Simulation summary

Formula; Symmetry; observed; Theory; Bulk modulus [GPa]
La2SnTe; I4_1/amd, no. 141; -; DFT (r2SCAN); 51
YZr2N3; P-3m1, no. 164; -; DFT (r2SCAN); 231
CuBe2GaTe4; I-42m, no. 121; -; DFT (r2SCAN); 57
crednerite CuMnO2; -; bulk modulus 116 GPa (monoclinic distorted delafossite, powder, synchrotron XRD in diamond anvil cell); DFT (r2SCAN); 129
Dy5Mg2; I4/mmm, no. 139; -; DFT (PBEsol); 43
LaAgIn2; I4/mmm, no. 139; -; DFT (r2SCAN); 59
cubic cadmium fluoride; -; bulk modulus 105.4 GPa (fluorite, 295 K, adiabatic, ultrasonic pulse); DFT (r2SCAN); 113
ScSbTe3; R3m, no. 160; -; r2SCAN+rVV10; 33